{"formula": "Ga2AlN3", "sg": "#115", "case": "neutral Ga vacancy defect (VGa) (site 2 of 3), 48 atoms per supercell", "xc": "DD-RSH-CAM", "calculated widest gap near the Fermi level [eV]": 1.164, "calculated gap between filled and empty levels [eV]": 0.000, "net spin moment of the cell [μB]": 1, "largest spin moment on one atom [μB]": 0.223, "experiment": "Ga2AlN3 (alloy, P63mc): band gap 4.09 eV (film, photoluminescence peak)"}
{"formula": "Al4P2AsSb", "sg": "#38", "xc": "optB88-vdW", "calculated widest gap near the Fermi level [eV]": 0.584, "calculated gap between filled and empty levels [eV]": 0.584}
{"formula": "CdHg3Se4", "sg": "#121", "case": "Se-site Bi (BiSe), 1 in every 16 substituted", "xc": "r2SCAN0", "remark": "doubtful", "calculated widest gap near the Fermi level [eV]": 0.348, "calculated gap between filled and empty levels [eV]": 0.348, "net spin moment of the cell [μB]": 1, "largest spin moment on one atom [μB]": 0.506}
{"formula": "Si2CN4", "sg": "Aea2", "xc": "WC", "calculated widest gap near the Fermi level [eV]": 4.377, "calculated gap between filled and empty levels [eV]": 4.377}
{"formula": "Cs2NaTbCl6", "sg": "#225", "case": "Cl-site Br (BrCl), 1 in every 18 substituted", "xc": "HSE06", "remark": "doubtful", "calculated widest gap near the Fermi level [eV]": 5.962, "experiment": "Cs2NaTbCl6 (Fm-3m): optical gap 5.08 eV (nanostructure, UV-vis absorption)"}
{"formula": "NaBaGaF6", "sg": "P312", "case": "neutral Ga interstitial, 27-atom cell", "xc": "HISS", "calculated widest gap near the Fermi level [eV]": 2.728, "calculated gap between filled and empty levels [eV]": 2.203, "net spin moment of the cell [μB]": 1, "largest spin moment on one atom [μB]": 0.146}
{"formula": "In2AlP3", "sg": "#21", "case": "neutral Al on the In site (AlIn) (site 2 of 3), 48 atoms per supercell", "xc": "DD-r2SCANH", "calculated widest gap near the Fermi level [eV]": 2.521, "calculated gap between filled and empty levels [eV]": 2.521}
{"formula": "LiCO2", "sg": "#14", "case": "C-site Si (SiC), dopant: Si, 25%", "xc": "r2SCAN0", "calculated widest gap near the Fermi level [eV]": 5.784, "calculated gap between filled and empty levels [eV]": 5.784}